Simulation summary

Formula  Symmetry  System  Functional  Remark  Result  measured
orthorhombic CsAuCdTe2  #67  -  sX-LDA  -  theoretical minimum direct band gap 2.433 eV  -
tetragonal AlB2P2As  #119  -  AM05  -  theoretical minimum direct band gap 0.580 eV  -
CsScGeBr3Cl3  P1  -  DFT (LDA)  -  theoretical minimum direct band gap 2.857 eV  -
monoclinic bismuth selenide (Bi2Se3)  #11  -  DFT-HSE06  -  theoretical minimum direct band gap 1.510 eV  Bi2Se3 (tetradymite type, R-3m): band gap = 0.28 eV
Rb3K3OTe2  Fmm2  -  WC  -  theoretical minimum direct band gap 1.374 eV  -
tetragonal ordered CuIn0.5Ga0.5Se2  #82  +2% uniaxial strain along [110]  DFT-HSE06  -  theoretical minimum direct band gap 1.052 eV  -
monoclinic ordered In0.75Ga0.25Se0.75S0.25  #8  +0.5% uniaxial strain along [001]  HSE06+D3(BJ)  -  theoretical minimum direct band gap 1.314 eV; strain energy 0.148 meV per atom; uniaxial stress (tension positive) 0.361 GPa  -
monoclinic Zn3BiI3  #6  -  r2SCAN+D3(BJ)-ATM  -  theoretical minimum direct band gap 0.772 eV  -
orthorhombic TiSi3C4  #25  +0.5% biaxial strain in the (001) plane  DD-r2SCANH  -  theoretical minimum direct band gap 2.420 eV  -
γ′-GaSe  R-3m  -4.5% biaxial strain in the (0001) plane  HSEsol  -  theoretical minimum direct band gap 2.864 eV  unstrained GaSe (2H epsilon layered hexagonal, P-6m2): smallest direct gap = 2.02 eV (300 K, optical absorption)
monoclinic Ga2Se2S  #8  -1.5% biaxial strain in the (100) plane  HSE06+D3(BJ)  -  theoretical minimum direct band gap 2.108 eV; strain energy 4.867 meV per atom; half-trace of the in-plane stress tensor (compression negative) -2.514 GPa  -
In4BAs5  Imm2  -  DFT-r2SCAN  doubtful: the gap is so narrow that the bands may be crossed or inverted  theoretical minimum direct band gap 0.072 eV  -
trigonal In5AlAs3P3  #156  -  DFT-r2SCAN  -  theoretical minimum direct band gap 0.723 eV  -
rhombohedral LuInSe2  #160  -1% biaxial strain in the (0001) plane  HISS  -  theoretical minimum direct band gap 2.634 eV; strain energy 1.506 meV per atom; half-trace of the in-plane stress tensor (compression negative) -0.876 GPa  -
monoclinic barium tellurite (BaTeO3)  #11  -  DFT-HSE06  -  theoretical minimum direct band gap 3.913 eV  smallest direct gap = 3.8 eV (powder, diffuse reflectance)
tetragonal RbYF4  #123  -  DFT-HSE06  -  theoretical minimum direct band gap 8.675 eV  -
tetragonal Li2TlI3  #115  at 2 GPa  DFT-PBEsol  -  theoretical minimum direct band gap 3.078 eV  -
tetragonal TiGeO4  #119  -  HSEsol  -  theoretical minimum direct band gap 4.194 eV  -
trigonal ordered Mg0.125Cd0.5Hg0.375S  #156  -  DFT-HSE06  -  theoretical minimum direct band gap 1.326 eV  -
rhombohedral ordered Sc0.5Al0.5N  #166  at 7.5 GPa  PBE0  -  theoretical minimum direct band gap 4.632 eV  -
monoclinic InGaSSe2  #9  -  r2SCAN+D3(BJ)  -  theoretical minimum direct band gap 1.569 eV  -
orthorhombic ScSn2NbO6  #38  -  DFT-PBEsol  -  theoretical minimum direct band gap 2.247 eV  -
tetragonal K5CuO2Te  #123  -  GW (G0W0@HSE06)  -  theoretical minimum direct band gap 2.964 eV  -
tetragonal ordered Rb0.25K0.75NaS  #107  -  DFT-HSE06  -  theoretical minimum direct band gap 3.524 eV  -
SrCaNI  R-3m  -  DD-r2SCANH  -  theoretical minimum direct band gap 3.798 eV  -
tetragonal ordered Cd0.25Zn0.75Se  #115  -0.75% biaxial strain in the (110) plane  DD-r2SCANH  -  theoretical minimum direct band gap 2.365 eV  Cd0.25Zn0.75Se (alloy, F-43m): band gap = 2.46 eV (film, 15 K, photoluminescence)
orthorhombic Cd6STe5  #21  -  DFT-r2SCAN  -  theoretical minimum direct band gap 1.100 eV  -
orthorhombic ordered Sr3Si0.5Ge0.5O  #44  -  mBJ  -  theoretical minimum direct band gap 0.578 eV  -
monoclinic indium niobate  -  at 8 GPa  rev-vdW-DF2  -  theoretical minimum direct band gap 3.204 eV  -
tetragonal AuCuAl2Te4  #121  -  DFT-r2SCAN  -  theoretical minimum direct band gap 0.812 eV  -
orthorhombic Li2MgI4  #65  on the lattice of Li2CdI4  DFT-PBEsol  -  theoretical minimum direct band gap 3.436 eV  -
trigonal ordered Fr3TeSe0.5S0.5  #143  -  DD-RSH-CAM  -  theoretical minimum direct band gap 3.342 eV  -